Simulation summary

According to r2SCAN+SOC, B2 AlRu in #221 (constrained to the TiRu lattice) has a second-order elastic constant C44 of 100.5 GPa, a Poisson's ratio (Hill) of 0.252, a v_L (polycrystal) of 6.042 km s⁻¹, an aggregate shear-wave velocity V_S of 3.478 km s⁻¹ and a Debye temperature Θ_D from the average sound velocity of 472.4 K. In the lab, unstrained AlRu (Pm-3m) shows a Poisson's ratio of 0.28 (polycrystal, experimental column of Table 8). According to PBE, InGa3Sb4 in #156 (remark: doubtful) has a second-order elastic constant C44 of 20.67 GPa, a Poisson's ratio (Hill) of 0.269, a Vickers hardness (empirical model) of 3.448 GPa, a v_L (polycrystal) of 3.700 km s⁻¹, an aggregate shear-wave velocity V_S of 2.081 km s⁻¹ and a Debye temperature Θ_D from the average sound velocity of 217.3 K. According to WC, Au in Fm-3m has a second-order elastic constant C44 of 35.10 GPa, a Poisson's ratio (Hill) of 0.435, a v_L (polycrystal) of 3.286 km s⁻¹, an aggregate shear-wave velocity V_S of 1.113 km s⁻¹ and a Debye temperature Θ_D from the average sound velocity of 146.2 K. In the lab, it shows a C44 of 42 GPa (cubic, single crystal, 296.5 K), a Poisson's ratio of 0.42 (hard drawn), a longitudinal speed of sound of 3240 m/s, or 3.24 km/s (293 K, hard-drawn), a transverse speed of sound of 1200 m/s (293 K, hard-drawn) and a Debye temperature of 170 K (approximate). At the PET-MAD-S 1.6 (machine-learned potential) level, SnSi4C5 in #156 shows a second-order elastic constant C44 of 122.1 GPa.